Ba3Ga2N4 in Pnna, no. 52 was studied in r2SCAN, where its atomic volume equals 18.2 Å³/atom. As measured, it has a volume of 18.23 Å³/atom (diffraction).